rhombohedral SrPb3S4 in R-3m, rhombohedral, under uniaxial strain of +1% in the [1-100] direction, other dimensions fixed by r2SCAN+rVV10 => calculated minimum direct band gap 1.175 eV
Cu2O in Pn-3m, +3% biaxial strain in the (110) plane by vdW-DF3-opt1 => calculated minimum direct band gap 0.467 eV [experiment: unstrained Cu2O (Pn-3m): band gap = 2.1 eV (298 K)]
rhombohedral SnSb2Te4 in R-3m, rhombohedral, -1.2% (0001) biaxial strain by hybrid DFT (HSE06) => calculated minimum direct band gap 0.576 eV
AgNbO3 in P4mm by MN15-L => calculated minimum direct band gap 2.213 eV [experiment: AgNbO3 (Pbcm): optical gap = 2.8 eV (roughly, at an unstated temperature, by optical absorption, on a polycrystal)]
tetragonal MgCu2GeTe4 in I-42m, tetragonal by HISS => calculated minimum direct band gap 1.435 eV, hole effective mass (harmonic mean over directions) 0.241 m_0
ZnSiN2 in R3m, +2.25% shear strain between [1-100] and [0001] by MS1 => calculated minimum direct band gap 0.972 eV
rhombohedral AuBiS2 in R-3m, rhombohedral, -1.5% (0001) biaxial strain by GW (G0W0 from HSE06) => calculated minimum direct band gap 2.431 eV
YLaO3 in R32 by DFT (r2SCAN) => calculated minimum direct band gap 4.734 eV
rhombohedral NaZnSH in R-3m, rhombohedral, same cell size and shape as NaZnSeH by hybrid DFT (HSE06) => calculated minimum direct band gap 3.262 eV
monoclinic Ag2SiS3 in Cc, monoclinic, -1% uniaxial deformation along [010] by HISS => calculated minimum direct band gap 3.143 eV, strain energy Es 0.411 meV per atom, uniaxial stress σ (positive in tension) -0.613 GPa
rhombohedral In3Al2AsSb4 in R3m, rhombohedral, -1.5% (0001) biaxial strain by B1WC => calculated minimum direct band gap 0.395 eV
1T-HfSe2, -0.5% uniaxial deformation along [11-20] by HSE06+D3(BJ) => calculated minimum direct band gap 2.187 eV [experiment: unstrained HfSe2 (1T, P-3m1): smallest direct gap = 2.02 eV (reflectivity)]
monoclinic Ag2Sc2S3Se in C2, monoclinic, under biaxial strain of +2% in the (001) plane, other dimensions fixed by hybrid DFT (HSE06) => calculated minimum direct band gap 3.123 eV
tetragonal MgLi4P2 in P4_2/mnm, tetragonal by hybrid DFT (HSE06) => calculated minimum direct band gap 0.690 eV
orthorhombic Ba5SSe4 in Immm, orthorhombic by DFT (r2SCAN) => calculated minimum direct band gap 2.470 eV
kesterite-type Cu2ZnSnSe4, under uniaxial strain of -3% in the [001] direction, other dimensions fixed by DFT (r2SCAN) (remark: doubtful: the gap is so narrow that the bands may be crossed or inverted) => calculated minimum direct band gap 0.109 eV [experiment: unstrained Cu2ZnSnSe4 (tetragonal, I-4): band gap = 1.0 eV]
orthorhombic Ga2Se3 in Pnma, orthorhombic by TASK => calculated minimum direct band gap 2.213 eV [experiment: Ga2Se3 (α, sphalerite, F-43m): smallest direct gap = 2.1 eV]
trigonal In2AlSb3 in P3m1, trigonal, same cell size and shape as In2GaSb3 by r2SCAN+SOC => calculated minimum direct band gap 0.316 eV
orthorhombic BaCu2HfTe4 in I222, orthorhombic by hybrid DFT (HSE06) => calculated minimum direct band gap 1.937 eV
monoclinic CsCaInBr2Cl4 in C2, monoclinic by DD-r2SCANH => calculated minimum direct band gap 6.783 eV
monoclinic CdBiO2Cl in P2_1/m, monoclinic by PBE0 => calculated minimum direct band gap 4.983 eV
rhombohedral GeP in R-3m, rhombohedral by HSE06+D3(BJ) (remark: doubtful) => calculated minimum direct band gap 1.561 eV [experiment: GeP (C2/m): band gap = 0.9 eV]
monoclinic CuVO3 in Cm, monoclinic by LDA+U => calculated minimum direct band gap 1.644 eV
monoclinic CdZn3S3Te in Cm, monoclinic by hybrid DFT (HSE06) => calculated minimum direct band gap 1.219 eV